First-principles data

| Formula | Space group | System | Theory | Remark | Volume [Å³ per atom] | experimental value |
|---|---|---|---|---|---|---|
| monoclinic Cd6Mg2S3Se5 | #8 | -2% biaxial strain parallel to (001) | DFT (r2SCAN) | - | 26 | - |
| Ga3Al2P2Sb3 | R3m | - | PET-OMAD-S (machine-learned potential) | - | 25 | - |
| V2WMoS8 | P-6m2 | +0.75% biaxial strain in the (0001) plane | DFT (LDA) | doubtful | 16 | - |
| Zr2N2O | I4/mmm | - | DFT-PBEsol | - | 18 | - |
| hexagonal VHfN2 | #187 | - | PET-OMat-S (machine-learned potential) | - | 10 | - |
| α-quartz silicon dioxide | #154 | - | rVV10 | - | 13 | volume 13.03 Å³/atom (diffraction) |
| hexagonal niobium monosulfide | #187 | - | DFT-PBEsol | - | 15 | volume 15.55 Å³/atom (diffraction) |
| tetragonal InSc5N6 | #123 | - | vdW-DF-cx | - | 12 | - |
| hexagonal AlBN2 | #187 | - | PBE+D3(BJ) | - | 12 | - |
| orthorhombic Al5GaAs6 | #25 | uniaxial [010] strain of +2% | PET-OMAD-S (machine-learned potential) | - | 23 | - |
| cubic indium | #220 | - | optB88-vdW | - | 29 | In (I4/mmm): volume 25.49 Å³/atom (diffraction) |
| orthorhombic rhodium ditelluride | #58 | - | DFT-PBE | - | 25 | RhTe2 (Pa-3): volume 22.27 Å³/atom (diffraction) |
| orthorhombic WGeSi | #38 | - | DFT (r2SCAN) | - | 14 | - |
| Al4P2AsSb | Pmm2 | at 2 GPa | CHGNet 0.3.0+D3(BJ) (machine-learned potential) | - | 22 | - |
| Hf4AlN3 | P63/mmc | - | SevenNet-l3i5 (machine-learned potential) | - | 14 | - |
| monoclinic AlGaInAs3 | #8 | - | PET-OMat-S (machine-learned potential) | - | 25 | - |
| tetragonal SiTa | #119 | - | PET-OMAD-S (machine-learned potential) | - | 16 | - |
| tetragonal strontium nickel tungstate | - | - | DFT (LDA) | - | 12 | volume 12.22 Å³/atom (diffraction) |
| orthorhombic In2HgTe4 | #39 | - | DFT (r2SCAN) | - | 36 | In2HgTe4 (I-4): volume 33.81 Å³/atom (diffraction) |
| B11 TiAg | P4/nmm | - | WC | - | 17 | TiAg (P4/mmm): volume 17.17 Å³/atom (diffraction) |
| Sc3BTl | Pm-3m | - | DFT-PBEsol | - | 20 | volume 18.47 Å³/atom (diffraction) |
| trigonal Al3NPAs | #156 | - | DFT-PBE | - | 18 | - |
| cubic ZIS | #227 | uniaxial [111] strain of -0.8% | PET-OMAD-S (machine-learned potential) | - | 21 | unstrained ZnIn2S4 (Fd-3m): volume 21.21 Å³/atom (diffraction) |
| tetragonal Pb4AuPd | #97 | - | EAM (force field) | doubtful: it relaxed to a cell whose proportions differ from the given one's by over 8% | 26 | - |
| BiAlO3 | R3m | - | DFT (r2SCAN) | - | 11 | - |
| orthorhombic HfCaO2Se | #38 | at 10 gigapascals | PET-OMat-S+D3(BJ) (machine-learned potential) | - | 16 | - |
| AlB2-type chromium diboride | - | - | DFT (r2SCAN) | doubtful | 8 | volume 7.82 Å³/atom (diffraction) |
| W3Re | P2/m | +2% biaxial strain in the (001) plane | PET-MAD-S 1.6 (machine-learned potential) | - | 16 | - |
| LiBiBr4 | R-3m | - | rVV10 | - | 29 | - |
| YNi4B | P6/mmm | +2.4% biaxial strain in the (10-10) plane | PET-OMAD-S (machine-learned potential) | - | 12 | - |
| tetragonal CoFeMn2 | #123 | - | SevenNet-0 (machine-learned potential) | - | 11 | - |
| MgZnO2 | Cm | - | DFT (LDA) | - | 12 | - |